{"compound": "L12 YAl3", "space_group": "Pm-3m", "method": "r2SCAN", "near-Fermi-level density of states (DOS, window half-width ≈ 0.4 eV) [states/eV per atom]": 0.282}
{"compound": "VSiC2", "space_group": "P3m1", "method": "PBEsol", "a-axis lattice constant [angstrom]": 3.105, "c lattice constant [angstrom]": 10.33, "mass density [g/cm³]": 3.968, "average nearest-neighbor distance [angstrom]": 1.896, "smallest interatomic separation [angstrom]": 1.881}
{"compound": "NaGaO2", "space_group": "R-3m", "system": "neutral interstitial H atom, 28-atom supercell, referenced to the pure elements", "method": "AM05", "remark": "doubtful: it includes the strain energy of another functional's geometry", "defect formation enthalpy ΔHf [eV]": 2.7}
{"compound": "MnFeAuAl", "space_group": "F-43m", "system": "neutral vacancy on the Au sublattice, 32-atom supercell, referenced to the pure elements", "method": "PBEsol", "defect formation enthalpy ΔHf [eV]": 1.3}
{"compound": "ZrSn2S6", "space_group": "C2/m", "method": "r2SCAN+D3(BJ)", "harmonic average of the effective mass of holes over crystal directions [m_0]": 0.749}
{"compound": "Ca2NI", "space_group": "R-3m", "measured": "a = 3.809, c = 21.795 Å", "method": "PBEsol", "a-axis lattice constant [angstrom]": 3.765, "c lattice constant [angstrom]": 21.65}
{"compound": "Sc2AlIn3N6", "space_group": "C2/m", "method": "LDA", "harmonic average of the effective mass of holes over crystal directions [m_0]": 0.482}
{"compound": "ferroelectric LiNbO3", "space_group": "R3c", "measured": "band gap = 4.0 eV (approximate value)", "method": "rSCAN", "computed band gap Eg [eV]": 3.9}
{"compound": "Hf3SSe5", "space_group": "P3m1", "system": "Ti substituting for Hf (site 1 of 3), site fraction 1/12", "method": "PBE+D3(BJ)", "a-axis lattice constant [angstrom]": 3.687, "c lattice constant [angstrom]": 18.00, "average of the 6 shortest interatomic distances from the doping site [angstrom]": 2.534, "relative change in volume per atom [%]": -1.189}
{"compound": "SiGeO4", "space_group": "Cmmm", "system": "Pd substituting for Ge, site fraction 1/4", "method": "PET-MAD-S 1.6 (machine-learned potential)", "substitutional energy [eV]": 4.5}
{"compound": "BaSrZrTiO6", "space_group": "Pmm2", "method": "SevenNet-0 (machine-learned potential)", "ω_max(Γ) of the simulation cell [cm-1]": 759.2}
{"compound": "KPb2", "space_group": "Fd-3m", "system": "neutral Pb self-interstitial, 24-atom cell, K-rich growth conditions", "method": "PET-OMat-S (machine-learned potential)", "defect formation enthalpy ΔHf [eV]": 1.2}
{"compound": "Mn3Sn", "space_group": "P63/mmc", "system": "(0001) surface, 6.4 Å film", "method": "PBE", "WF [eV]": 4.2}
{"compound": "Nb2C", "system": "slab model of the (10-10) surface, approximately 11 Å thick, with Ta on the outermost Nb sites", "method": "LDA", "near-Fermi-level density of states (DOS, window half-width ≈ 0.2 eV) [states/eV per atom]": 0.784}
{"compound": "δ-GaSe", "space_group": "P63mc", "measured": "GaSe (P63mc): band gap = 2.3 eV (film, 3 layers, 77 K, scanning tunnelling spectroscopy)", "method": "HSE06", "computed direct band gap [eV]": 1.673}
{"compound": "Nb2Cr2CN", "space_group": "P4mm", "system": "Ta substituting for Nb (next to 4 C and 1 N), site fraction 1/8", "method": "PBEsol", "near-Fermi-level density of states (DOS, window half-width ≈ 0.4 eV) [states/eV per atom]": 0.444}